First-principles data

We ran GFN1-xTB (tight binding) on niobium (Nb) and found that its volume is 19 Å³ per atom. Experimentally, Nb (Im-3m) has a volume of 18.07 Å³/atom (diffraction). When SnPbTe2 (Pmma) (-0.5% (001) biaxial strain) is calculated with GGA-PBEsol, the volume is 33 Å³ per atom. We ran r²SCAN on In6P5As (C222) (-0.8% (001) biaxial strain) and found that its lowest optical phonon at the zone centre (negative if imaginary) is 59.98 cm⁻¹. When Pt7Cu (Fm-3m) (uniaxial [110] strain of -1%) is calculated with PET-OMAD-S (machine-learned potential), the energy relative to the unstrained cell is 0.953 meV/atom and the uniaxial stress, positive in tension is -2.211 GPa. We ran GGA-PBE on ReWO6 (Pmma) (remark: doubtful: it includes the strain energy of another functional's geometry) and found that its formation energy is -1.9 eV per atom. When BaAlSiH (P3m1) is calculated with GW (G0W0@PBE), the calculated smallest direct gap is 1.627 eV. When WMoS3Se (P3m1) (+3% uniaxial strain along [1-100], other dimensions held) is calculated with PET-OMat-S+D3(BJ) (machine-learned potential), the energy relative to the unstrained cell is 10.02 meV/atom and the uniaxial stress, positive in tension is 5.837 GPa. We ran GGA-PBEsol on AgCo (P6_3/mmc) (ferromagnetic) and found that its calculated band gap is 0.0 eV. We ran PET-OMat-S (machine-learned potential) on SnZrCo2H6 (Amm2) (-0.8% (001) biaxial strain) and found that its volume is 9 Å³ per atom. We ran GGA-PBE on In2BSb3 (Imm2) and found that its density of states within about 0.2 eV of the Fermi level is 0.068 states/eV per atom. When t-selenium (+2% (0001) biaxial strain) is calculated with PBE+D3(BJ), the lattice constant a is 4.142 Å, the lattice constant c is 5.081 Å, the density is 5.211 g/cm³, the mean distance to the nearest neighbour is 2.434 Å, the shortest distance from Se to its first shell of neighbours is 2.434 Å and the longest distance from Se to its first shell of neighbours is 2.434 Å. Experimentally, unstrained Se (grey hexagonal, P3121) has a = 4.366, c = 4.959 Å. Experimentally, unstrained Se (grey, P3121) has a density of 4.8 g/cm³ (298 K). We ran GGA-PBE on MnCdO2 (R-3m) (at p = 10 GPa) (remark: doubtful) and found that its density of states within about 0.2 eV of the Fermi level is 0.165 states/eV per atom and its spin polarisation near the Fermi level is 84.25 %. We ran GGA-PBEsol on SnPbSSe (R3m) and found that its formation energy is -0.5 eV per atom. We ran WC on CdHgSSe (P3m1) and found that its formation energy is -0.4 eV per atom. We ran LDA on Si2GeSn (P-4m2) (-0.75% biaxial strain in the (001) plane) and found that its volume is 24 Å³ per atom. We ran vdW-DF2 on SiPS3 (Pc) (remark: doubtful: it includes the strain energy of another functional's geometry) and found that its formation energy is -0.3 eV per atom. We ran HSE06@PBE on Zn2Pb2SSe3 (Pm) and found that its calculated band gap is 1.4 eV. When Cu3NaO2 (R-3m) is calculated with GGA-PBEsol, the volume is 14 Å³ per atom. We ran GW (G0W0@PBE) on Al4Te2SeS (P3m1) and found that its calculated smallest direct gap is 2.076 eV. We ran GGA-PBEsol on a sheet of HfNbSe4 and found that its work function is 5.0 eV. When beta-germanium nitride (+2.4% (0001) biaxial strain) is calculated with GGA-PBE, the calculated band gap is 1.1 eV. We ran GFN1-xTB (tight binding) on GeSi2N4 (Pm) (uniaxial [010] strain of +2%) and found that its energy relative to the unstrained cell is 4.245 meV/atom and its uniaxial stress, positive in tension is 5.762 GPa. We ran SCAN on Zr3CN (R3m) and found that its density of states within about 0.2 eV of the Fermi level is 0.646 states/eV per atom. When Pb2GaNbO6 (P4/mmm) is calculated with PBE0@PBE, the calculated smallest direct gap is 3.352 eV. When α-SnO (P4/nmm) (-0.75% biaxial strain in the (001) plane) is calculated with PBE+D3(BJ), the volume is 17 Å³ per atom. In experiments on unstrained SnO (P4/nmm), the volume is 17.46 Å³/atom (diffraction). We ran PET-OMat-S (machine-learned potential) on a nanosheet of MoWO6 (isotropic in-plane strain of +0.8%) and found that its energy relative to the unstrained cell is 1.675 meV/atom and its mean in-plane stress, positive in tension is 1.827 N/m. We ran PBE+SOC on Cd2SSe (P3m1) and found that its lowest optical phonon at the zone centre (negative if imaginary) is 38.59 cm⁻¹. We ran MACE-MPA-0 (machine-learned potential) on Ge2SnSe2Te (I4/mmm) and found that its volume is 26 Å³ per atom. We ran MACE-MPA-0 (machine-learned potential) on Al2Cu2Co (Imm2) (remark: without LO-TO splitting) and found that its highest zone-center phonon frequency is 321 cm⁻¹. We ran r²SCAN on MoW (R3) and found that its lattice constant a is 7.139 Å, its lattice constant c is 8.741 Å, its density is 14.45 g/cm³, its mean distance to the nearest neighbour is 2.597 Å, its shortest distance from W to its first shell of neighbours is 2.523 Å and its longest distance from W to its first shell of neighbours is 3.099 Å. When zinc-blende BP (F-43m) (+3% biaxial strain in the (001) plane, other dimensions held) is calculated with GW (G0W0@PBE), the calculated smallest direct gap is 3.971 eV. Experiment gives BP (F-43m) a smallest direct gap of 4.25 eV (film, photo- and electroreflectance). When Sn3MgO4 (P4mm) is calculated with vdW-DF-cx, the hole mass (harmonic mean over directions) is 1.048 m_e.